orthorhombic tridymite (SiO2) (space group No. 20), (110)-oriented surface, 13.2 Å thick layer | DFT-HSE06 | calculated minimum vertical band gap 3.185 eV; vs experimental value: bulk SiO2 (P42/mnm): optical gap = 8.75 eV (single crystal, 290 K, optical absorption threshold)
wurtzite CdTe(10-10) slab, 12.1 Å thick layer | HSE06@PBE | calculated minimum vertical band gap 1.824 eV; vs experimental value: CdTe (P63mc): band gap = 1.47 eV (film, UV-Vis absorption)